DFT results

Compound	Space group	System	Theory	Mean atomic volume [A^3/atom]	measured
rhombohedral WY<sub>6</sub>O<sub>12</sub>	R-3	+1.2% strain applied along the [0001] axis	GGA-PBEsol	13.3	unstrained WY6O12 (R-3): volume = 13.45 Å³/atom (diffraction)
cubic Zn<sub>2</sub>AgRu	Fm-3m	-	r2SCAN+SOC	14.1	-
monoclinic GaInSSe	Cm	(001)-plane biaxial strain: -1.5%	MACE-MPA-0+D3(BJ) (machine-learned potential)	24.0	-
SrO4I2	Ccce	-	r2SCAN+D3(BJ)	19.0	-
orthorhombic AlCd<sub>2</sub>PN<sub>4</sub>	Pmn2<sub>1</sub>	-	HSE	12.0	-
Y4Au3Zn	P4/mmm	-	PET-MAD-S 1.6 (machine-learned potential)	23.1	-
cooperite (platinous sulfide)	-	-	PET-MAD-S 1.6 (machine-learned potential)	18.6	volume = 18.36 Å³/atom (diffraction)
orthorhombic nickel trialuminide	Pmmm	-	rev-vdW-DF2	14.1	-